Simulation summary

As$_{3}$ClO$_{12}$Pb$_{5}$ in P6$_{3}$/m, no. 176 / r²SCAN+rVV10 / energy of formation -1.52 eV/atom
Li5MgSnBi in Pmm2 / hybrid DFT (HSE06) / energy of formation -0.49 eV/atom
As$_{2}$BaFeMn in I$\bar{4}$m2, no. 119 / DFT (r2SCAN) / energy of formation -0.79 eV/atom
GeMnPd in Pnma, no. 62 / DFT (r2SCAN) / energy of formation -0.38 eV/atom
AuCl$_{6}$CuK$_{2}$ in C2/m, no. 12 / HSEsol / energy of formation -1.14 eV/atom
NiO(OH) in Cm / r²SCAN+U / energy of formation -1.00 eV/atom; vs observed: NiO(OH) (phase not stated): formation enthalpy -391.2 kJ/mol, or -1.014 eV/atom (298 K)
NaBrF2 in I-4m2 / DFT (r2SCAN) / energy of formation -1.73 eV/atom
MgMnO3 in Pnma / DFT (PBE) / energy of formation -2.08 eV/atom
H$_{5}$Ti$_{4}$ in I4$_{1}$/amd, no. 141 / DFT (r2SCAN) / energy of formation -0.45 eV/atom
stangersite (GeS$_{3}$Sn) / DFT (PBE) / energy of formation -0.40 eV/atom
orthorhombic potassium niobate / r²SCAN+rVV10 / energy of formation -2.83 eV/atom; vs observed: formation enthalpy -1336 kJ/mol (orthorhombic perovskite, powder, 298 K, oxide melt solution calorimetry with thermochemical cycle)
AlHf$_{9}$Ir$_{3}$Si in P6$_{3}$/mmc, no. 194 / DFT (r2SCAN) / energy of formation -0.65 eV/atom
Fe$_{2}$OsSi in F$\bar{4}$3m, no. 216 / DFT (r2SCAN) / energy of formation -0.20 eV/atom
Hg4SF2 in Fmm2 / r²SCAN+D4 / energy of formation -0.81 eV/atom
Fe$_{2}$Rh$_{5}$Sc in P4/mmm, no. 123 / DFT (PBE) / energy of formation -0.32 eV/atom
KAuTe2 in P2/c / HSEsol / energy of formation -0.49 eV/atom
FORh in Pmn2$_{1}$, no. 31 / DFT (r2SCAN) / energy of formation -1.29 eV/atom
Cl$_{3}$Cs$_{2}$I$_{3}$Th in P3m1, no. 156 / DFT (r2SCAN) / energy of formation -2.05 eV/atom
Ge$_{2}$MnOs$_{4}$V in P4/mmm, no. 123 / DFT (r2SCAN) / energy of formation -0.07 eV/atom
NiCoO2 in Fd-3m / PBE+U / energy of formation -1.18 eV/atom
Li2Ta2Se3S in P3m1 / DFT (r2SCAN) / energy of formation -1.22 eV/atom
Fe2IBr3 in Pm / r²SCAN+rVV10 / energy of formation -0.58 eV/atom
Ti4Ni2Tl in I4/mmm / r²SCAN+rVV10 / energy of formation -0.18 eV/atom
LiEu4MgN2 in R-3m / DFT (r2SCAN) / energy of formation -0.66 eV/atom
dichlorine monoxide (Cl$_{2}$O) in I4$_{1}$/amd, no. 141 / rev-vdW-DF2 / energy of formation 0.07 eV/atom
δ-lithium aluminate / r²SCANh / energy of formation -2.96 eV/atom; vs observed: LiAlO2 (phase not stated): formation enthalpy -1190 kJ/mol, or -3.083 eV/atom (298 K)
CaLuRh$_{3}$Si in R3m, no. 160, spin-restricted / DFT (r2SCAN) / energy of formation -0.88 eV/atom
AsNiV in P$\bar{6}$2m, no. 189 / DFT (r2SCAN) / energy of formation -0.49 eV/atom
Co2Pt8Si in P4/mmm / DFT (r2SCAN) / energy of formation -0.25 eV/atom
Br$_{2}$Cl$_{3}$CsPb$_{2}$ in I4cm, no. 108 / DFT (PBE) / energy of formation -1.33 eV/atom
AlCu$_{3}$ScTi in R3m, no. 160 / DFT (r2SCAN) / energy of formation -0.27 eV/atom
Sb$_{3}$Ti$_{4}$ in I$\bar{4}$3d, no. 220 / DFT (PBE) / energy of formation -0.47 eV/atom